DFT results

Within PBEsol+DMFT, Ir5Ni (space group P4/mmm) (-2% biaxial strain in the (110) plane) is found to have a calculated band gap of 0.00 eV.

Within HSE06, BaNiSn2 (space group R-3m, No. 166) (on the lattice of BaPdSn2) is found to have a calculated band gap of 0.00 eV.

Within r2SCAN, AuPd2Zn (space group I4/mmm, No. 139) is found to have a density of 12.95 g/cm³, a mean distance to the nearest neighbour of 2.731 Å, a lattice constant a of 4.128 Å, a lattice constant c of 7.151 Å and a mean distance from the Pd site to its 12 nearest neighbours of 2.794 Å.

CaCuTeF (space group P4/nmm) was studied in r2SCAN (remark: without LO-TO splitting), where its highest zone-center phonon equals 289 cm-1.

ordered In0.5Al0.5MoO4 (space group P-3m1, No. 164) was studied in MVS, where its calculated band gap equals 2.98 eV.

Within MS0, MgScIrSn (space group F-43m, No. 216) is found to have a volume of 17.5 Å³/atom.

In5P4Sb (space group R3m) was studied in rev-vdW-DF2 (remark: doubtful: it includes the strain energy of another functional's geometry), where its formation energy equals -0.13 eV/atom.

Within SCAN, CsYSe2 (space group R3m) is found to have a hole mass (harmonic mean over directions) of 0.573 m_e.

ZrMoN2 (space group P312) was studied in PET-OMat-S (machine-learned potential), where its formation energy equals -0.92 eV/atom.

Ta9Sn2Pb (space group C2/m, No. 12) (-1.2% biaxial strain in the (100) plane) was studied in PET-OMAD-S (machine-learned potential), where its energy relative to the unstrained cell equals 3.487 meV/atom and its mean in-plane stress, positive in tension equals -2.088 GPa.

Bi2InTe2Se2Cl (space group Cm, No. 8) was studied in PBEsol, where its calculated band gap equals 0.41 eV.

TaIr3Al2 (space group P4/mmm, No. 123) was studied in PBEsol, where its elastic constant C33 equals 414.7 GPa, its elastic constant C44 equals 161.7 GPa, its Drude plasma energy (mean over directions) equals 6.075 eV, its Drude plasma energy (in the basal plane) equals 6.063 eV, its Drude plasma energy (along c) equals 6.099 eV and its resistivity times mean free path, ρλ (mean over directions) equals 11.83 10⁻¹⁶ Ω m².

NiGe (space group P213, No. 198) was studied in MS-PBEl, where its volume equals 12.7 Å³/atom. In experiments on NiGe (Pnma), the volume is 13.40 Å³/atom (diffraction).

PdPt3Al8 (space group Pm-3m) was studied in SCAN+rVV10, where its calculated band gap equals 0.00 eV.

CoNiGeSi (space group Pmn21, No. 31) was studied in PET-OMat-S (machine-learned potential), where its volume equals 12.7 Å³/atom.

Al2GeS (space group I-42d) was studied in SG4, where its bulk modulus equals 68 GPa.